Q: What does G₀W₀@r²SCAN give for HgIn2Te4 (I-42m) (on the r2SCAN+rVV10 structure)?
A: The theoretical minimum direct band gap is 1.38 eV.
When it is measured, the band gap is 0.9 eV (defect stannite, single crystal, 300 K, direct, E perpendicular to c, electroreflectance).

Q: What does B3LYP give for scheelite-type BaO4W (at the r²SCAN equilibrium geometry)?
A: The theoretical minimum direct band gap is 6.68 eV.

Q: What does r²SCAN0 give for strontianite (SrCO3) (Pnma)?
A: The theoretical minimum direct band gap is 7.70 eV.

Q: What does G₀W₀@PBE give for cubic perovskite BaO3Sn (at the r²SCAN equilibrium geometry)?
A: The theoretical minimum direct band gap is 3.02 eV.
When it is measured, the smallest direct gap is 3.5 eV (cubic perovskite, approximate).

Q: What does HSE give for Na2O3Si (Cmc21)?
A: The theoretical minimum direct band gap is 5.96 eV.

Task: estimate the BEEF-vdW result for α-Bi2O3 (P21/c).
Answer: theoretical minimum direct band gap 2.60 eV
When Bi2O3 (β, tetragonal, P-421c) is measured, the band gap is 2.58 eV.

Task: estimate the HSE result for tetragonal CsPb2Br5 (I4/mcm) (on the r2SCAN+rVV10 structure).
Answer: theoretical minimum direct band gap 4.11 eV

Q: What does evGW0 give for wurtzite ZnS (P63mc) (on the r2SCAN structure)?
A: The theoretical minimum direct band gap is 3.97 eV.
In experiments on it, the band gap is 3.91 eV (2H, 2 K, gap at Gamma).

Q: What does QSGW with the vertex give for B1 FNa (at the r²SCAN equilibrium geometry)?
A: The theoretical minimum direct band gap is 13.07 eV.
Experimentally, FNa (Fm-3m) has a band gap of 11.5 eV (approximate value).

Task: estimate the revPBE result for S3SnZr (Pnma) (remark: it relaxed far from the starting structure).
Answer: theoretical minimum direct band gap 1.38 eV
As measured, it has a band gap of 1.21 eV (powder, optical measurement).

Q: What does G₀W₀@HSE06 give for MgSe4SnSr (Fdd2) (after r2SCAN+rVV10 structural relaxation)?
A: The theoretical minimum direct band gap is 3.57 eV.

Q: What does HISS give for scheelite-type O4PbW (I41/a) (at the r²SCAN equilibrium geometry)?
A: The theoretical minimum direct band gap is 5.07 eV.
In experiments on O4PbW (I41/a), the band gap is 3.9 eV (scheelite).